Simulation summary

ZrSi2O6 (C2/c), compare: mixture | DFT-PBEsol | volume calculated with the PBEsol functional 12.89 Å3/atom | energy of formation ΔE_f (GGA-PBEsol) -3.043 eV/atom
LaRh3B2 (P6/mmm), compare: mixture | DFT-PBEsol | volume calculated with the PBEsol functional 13.34 Å3/atom | energy of formation ΔE_f (GGA-PBEsol) -0.699 eV/atom [measured: volume 13.63 Å³/atom (diffraction)]
orthorhombic NdFe6Ga6 (Immm, No. 71), compare: mixture | DFT-PBEsol (remark: 4f levels left out) | volume calculated with the PBEsol functional 13.85 Å3/atom | energy of formation ΔE_f (GGA-PBEsol) -0.302 eV/atom
trigonal Mg3PtAg2 (P-3m1, No. 164), compare: mixture | DFT-PBEsol | volume calculated with the PBEsol functional 16.81 Å3/atom | energy of formation ΔE_f (GGA-PBEsol) -0.446 eV/atom
rhombohedral Na6Ag7 (R-3m, No. 166), compare: mixture | DFT-PBEsol | volume calculated with the PBEsol functional 21.37 Å3/atom | energy of formation ΔE_f (GGA-PBEsol) -0.029 eV/atom
tetragonal Mg4PtCu (I422, No. 97), compare: mixture | DFT-PBEsol | volume calculated with the PBEsol functional 18.04 Å3/atom | energy of formation ΔE_f (GGA-PBEsol) -0.395 eV/atom
cubic CeYRh4 (F-43m, No. 216), compare: mixture | DFT-PBEsol | volume calculated with the PBEsol functional 17.28 Å3/atom | energy of formation ΔE_f (GGA-PBEsol) -0.679 eV/atom
Zr2CS MAX phase, compare: mixture | DFT-PBEsol | volume calculated with the PBEsol functional 15.03 Å3/atom | energy of formation ΔE_f (GGA-PBEsol) -1.490 eV/atom [measured: volume 15.12 Å³/atom (diffraction)]
cubic PtSbS (P2_13, No. 198), compare: mixture | DFT-PBEsol | volume calculated with the PBEsol functional 19.65 Å3/atom | energy of formation ΔE_f (GGA-PBEsol) -0.447 eV/atom